| compound | space group | system | theory | remark | calculated band gap [eV] | experiment |
|---|---|---|---|---|---|---|
| chalcopyrite Ga₀.₅Al₀.₅As | - | - | HSE03 | - | 1.94 | - |
| defect chalcopyrite HgGa₂S₄ | - | - | GLLB-SC | - | 2.98 | band gap 2.84 eV (defect chalcopyrite, 298 K) |
| trigonal C1 Hf1 N2 Zr2 | P3̄m1, no. 164 | - | GGA-PBEsol | - | 0.00 | - |
| cubic Ni1 Sb1 Y1 | F4̄3m, no. 216 | -1.5% uniaxial strain along [001] | GW (G0W0 from PBE) | - | 0.81 | - |
| orthorhombic N4 Nb1 Ta1 Ti2 | Cmmm, no. 65 | on the lattice of Ti2NbVN4 | r²SCAN | - | 0.00 | - |
| hexagonal ZnS | - | +0.8% uniaxial strain along [0001] | GGA-PBEsol | - | 2.11 | unstrained ZnS (2H, P63mc): band gap 3.91 eV (2 K, gap at Gamma) |
| Heusler ScPd2Sn | Fm-3m | - | rev-vdW-DF2 | - | 0.00 | band gap 0 eV (BiF3 type, a metal, no gap) |
| rock-salt CaO | Fm-3m | +3.6% biaxial strain in the (001) plane | GW (G0W0 from LDA) | - | 5.98 | unstrained CaO (Fm-3m): band gap 7.0 eV |
| Mg1 O1 | - | at 6 GPa | GGA-PBEsol | - | 5.02 | Mg1 O1 (rock salt, Fm-3m) at ambient pressure: band gap 7.83 eV |
| tetragonal ordered Sc₀.₅In₀.₅N | P4/mmm, no. 123 | - | HSE | - | 1.55 | - |
| Al1 As1 | - | - | GGA-PBEsol | - | 1.34 | band gap 2.16 eV (approximate) |
| cubic ordered CuBr₀.₇₅Cl₀.₂₅ | P4̄3m, no. 215 | - | HSEsol | - | 2.13 | - |
| rock-salt BaS | Fm3̄m, no. 225 | -0.75% biaxial strain in the (111) plane | GGA-PBEsol | - | 1.96 | unstrained BaS (rock salt, Fm-3m): band gap 3.78 eV (indirect) |
| wurtzite ZnO | P63mc | +2.25% biaxial strain in the (0001) plane | PBE0@PBE | - | 3.32 | unstrained ZnO (wurtzite, P63mc): band gap 3.2 eV |
| tetragonal As2 B1 Ga1 | P4̄m2, no. 115 | -1.2% biaxial strain in the (001) plane | HSE | - | 1.03 | - |
| Cd2ZnTe3 | I-4m2 | - | MS2 | - | 1.11 | - |
| tetragonal Ga1 Zr2 | I4/mcm, no. 140 | - | GGA-PBE | - | 0.00 | band gap 0 eV (C16, a metal, no gap) |
| orthorhombic S2 Ti1 | Pbcn, no. 60 | - | GFN1-xTB (tight binding) | doubtful: the gap is so narrow that the bands may be crossed or inverted | 0.14 | S2 Ti1 (P-3m1): band gap 0.3 eV (give or take 0.1, an indirect gap, at an unstated temperature, by angle-resolved photoemission, on a nearly stoichiometric sample) |
| tetragonal CsAuI₃ perovskite | - | - | revPBE+D3(BJ) | - | 0.36 | band gap 1.06 eV (powder, optical absorption edge) |
| WC-type NbN | P6̄m2, no. 187 | -1% uniaxial strain along [11-20] | DFT-LDA | - | 0.00 | unstrained NbN (δ, cubic, Fm-3m): band gap 0 eV (a metal, no gap) |
| Na2LiF3 | Immm | - | HSE06@PBE | - | 8.98 | - |
| trigonal Be1 S3 Zn2 | P3m1, no. 156 | +3% biaxial strain in the (10-10) plane | GW (G0W0 from PBE) | - | 3.68 | - |
| rock-salt MgS | Fm3̄m, no. 225 | +2% uniaxial strain along [001] | RPBE | - | 2.83 | - |
| cubic Li2 Na1 Sb1 | Fm3̄m, no. 225 | - | r²SCAN | - | 1.19 | - |
| trigonal Ba1 Cd2 P2 | P3̄m1, no. 164 | - | DFT-LDA | - | 0.67 | band gap 1.46 eV (powder, photoluminescence) |
| Ga1 N1 | - | at 4 GPa | PBE0@PBE | - | 4.03 | Ga1 N1 (2H, P63mc) at ambient pressure: band gap 3.4 eV |
| hexagonal close-packed Al | - | - | PBE+D3 | - | 0.00 | Al (phase not stated): band gap 0 eV (a metal, no gap) |
| defect chalcopyrite CdGa₂S₄ | I4̄, no. 82 | - | r²SCAN | - | 2.82 | band gap 3.4 eV (indirect, optical absorption) |
| hexagonal C2 V1 Zr1 | P6̄m2, no. 187 | - | r²SCAN | - | 0.00 | - |
| trigonal Al2 As3 Ga1 | P3m1, no. 156 | - | GW (G0W0 from PBE) | - | 1.86 | - |
| zinc-blende BN | - | +3.6% uniaxial strain along [001] | GGA-PBE | - | 4.06 | unstrained BN (zinc blende, F-43m): band gap 6.1 eV (indirect) |
| rock-salt SrS | Fm3̄m, no. 225 | - | DFT-LDA | - | 2.12 | band gap 4.1 eV (298 K) |